Formula, Space group, Case, Theory, V/N [Å^3/atom], observed
Ba7Ca8Ni(O2)16, "P1, triclinic", -, PBE0, 14.7, -
PbSn2Te4, R3m, -, r2SCAN+rVV10, 32.7, -
In3VO7, "R3m, rhombohedral", -, r2SCAN meta-GGA, 14.8, -
Hf4Ti3In2PbB6N2, "R-3m, rhombohedral", -, r2SCAN meta-GGA, 13.4, -
CdZn4Te5, "P3m1, trigonal", -, r2SCAN+rVV10, 29.4, -
BiReO4, "Cmcm, orthorhombic", -, r2SCAN meta-GGA, 13.3, volume 13.20 Å³/atom (diffraction)
PbBr2, "P-3m1, trigonal", -, r2SCAN+rVV10, 35.1, PbBr2 (Pnma): volume 30.32 Å³/atom (diffraction)
GdTiTaO6, "Pnc2, orthorhombic", -, r2SCAN meta-GGA, 12.0, -
Zr5Si2B4N2, P-3m1, no spin, r2SCAN meta-GGA, 12.4, -
CuNiO2, "C2/m, monoclinic", -, r2SCAN+U, 9.6, -
graphane (CH), "P-3m1, trigonal", -, r2SCAN meta-GGA, 6.8, -
Ac2GaN2, "Cmcm, orthorhombic", -, r2SCAN meta-GGA, 20.5, -
Zn7PbGe8As16, "P1, triclinic", -, HSE06 hybrid DFT, 23.6, -
Cu23O12, P222, -, r2SCAN+U+rVV10, 12.5, -
LiPt2Ga, "P4/mmm, tetragonal", -, r2SCAN meta-GGA, 13.7, -
Ca27HgC27Se8, "P-6m2, hexagonal", -, B3LYP, 19.6, -
Hf15SnO10N14, "P1, triclinic", -, r2SCAN meta-GGA, 12.9, -
Sr11Ta3O18, "P-3, trigonal", -, r2SCAN meta-GGA, 15.5, -
CsPbF3, "R-3, rhombohedral", -, HSE06 hybrid DFT, 25.1, CsPbF3 (Pm-3m): volume 22.12 Å³/atom (diffraction)
KSbTe2, "R-3m, rhombohedral", -, r2SCAN+rVV10, 35.0, -
Ba4Mn4SbO3(PO4)(P2O7)3, "P1, triclinic", -, r2SCAN+U, 13.5, -
K2Nb3Se6, "P63/mcm, hexagonal", -, r2SCAN meta-GGA, 24.6, -
NaYZn(SO4)3, "R3c, rhombohedral", -, r2SCAN meta-GGA, 14.3, -
Ba2La2As3, R-3m, -, r2SCAN+rVV10, 37.2, -
Ho3Ni6Ga2, "Im-3m, cubic", -, r2SCAN meta-GGA, 15.4, -
AlIr2O6, "Cmmm, orthorhombic", -, r2SCAN meta-GGA, 10.1, -
Fe2NiSb2, "C2/m, monoclinic", -, r2SCAN meta-GGA, 16.9, -
Li2Ba2AgAsTe2, P63/mmc, -, r2SCANh, 29.8, -
LiNO3, "R-3, rhombohedral", -, r2SCAN+rVV10, 10.7, -
Ra9Hg2Se9, "I4/mmm, tetragonal", -, r2SCAN+rVV10, 37.9, -
Al3BC3, "R3c, rhombohedral", -, r2SCAN meta-GGA, 10.5, -
TiTa4N3, "R-3m, rhombohedral", -, r2SCAN meta-GGA, 12.4, -